Cu2HgZrSe2Te2 in Fmm2 | HSE06 hybrid DFT | calculated band gap: 0.92 eV
K2CaMg2Te4 in C2/m | HSE06 hybrid DFT | calculated band gap: 2.77 eV
AsGaInN in Pmn2$_1$, ε$_{biax}$ = -3% in the (001) plane | optB88-vdW | calculated band gap: 0.00 eV
MgPb$_2$S$_3$ in Immm | HSE06 hybrid DFT | calculated band gap: 1.17 eV
chalcopyrite As$_2$MgSi in I$\bar{4}$2d, [001]–[100] shear strain: +5.4% | DD-RSH-CAM | calculated band gap: 1.71 eV [measured: unstrained As2MgSi (I-42d): optical gap 1.83 eV (at an unstated temperature)]
CaNaP in F$\bar{4}$3m | r2SCAN meta-GGA | calculated band gap: 2.21 eV
orthorhombic PtSi in Pnma | AM05 | calculated band gap: 0.00 eV [measured: band gap 0 eV (B31, a metal, no gap)]
Mo in Ibam | HSE06 hybrid DFT | calculated band gap: 0.00 eV [measured: Mo (phase not stated): band gap 0 eV (a metal, no gap)]
NbRbS$_3$ in Amm2 | TM | calculated band gap: 0.40 eV
Bi2Te2O7 in C2/m, +2% uniaxial strain along [100], other dimensions held | DSH | calculated band gap: 4.49 eV
AuIrSr$_4$ in P4/mmm | r2SCAN-L | calculated band gap: 0.00 eV
CdLi$_2$SnTe$_4$ in I$\bar{4}$ | DFT (PBEsol) | calculated band gap: 1.04 eV
orthorhombic Cl$_2$Pb, under 2 GPa | DD-r2SCANH | calculated band gap: 5.40 eV [measured: Cl2Pb (orthorhombic, Pnma) at ambient pressure: band gap 4.88 eV (298 K)]
AgLaLi$_2$P$_2$ in P$\bar{3}$m1, [0001] axis strained by +3%, remaining dimensions unchanged | HSE06 hybrid DFT (remark: doubtful: the k-points may have missed a band edge, or a crossing of bands) | calculated band gap: 0.84 eV
Al5P4Sb in R3m, on the lattice of Al5As4Sb | r2SCAN meta-GGA | calculated band gap: 0.63 eV
B$_2$S$_6$SiSr in P1, at the lattice parameters of BaB$_2$SiS$_6$ | vdW-DF3-opt1 | calculated band gap: 2.69 eV
N$_4$S$_3$Sb$_2$Se in Cm | HSE06+D3(BJ) | calculated band gap: 0.00 eV
zinc-blende GaSb in F-43m, at 1.5 GPa | vdW-DF3-opt2 | calculated band gap: 0.00 eV [measured: GaSb (zinc blende, F-43m) at ambient pressure: band gap 0.72 eV (300 K, optical absorption)]
F$_6$GaTl in R$\bar{3}$ | BLYP | calculated band gap: 2.22 eV
Pb$_2$S$_3$ in R$\bar{3}$m, at the lattice parameters of Sn$_2$S$_3$ | HISS+SOC | calculated band gap: 0.00 eV
HgMgSb$_4$Si$_2$ in I$\bar{4}$ | HSE06 hybrid DFT | calculated band gap: 0.77 eV
Br$_8$TiZr in P2, at the lattice parameters of HfZrBr$_8$ | r2SCAN+D3(BJ) | calculated band gap: 2.09 eV
CCo$_3$Mg in Pm$\bar{3}$m, at the lattice parameters of Co$_3$ZnC | HSE06 hybrid DFT | calculated band gap: 0.00 eV
Ag2NiAl3 in P4/mmm, on the lattice of Rh2NiAl3 | HSE12s | calculated band gap: 0.00 eV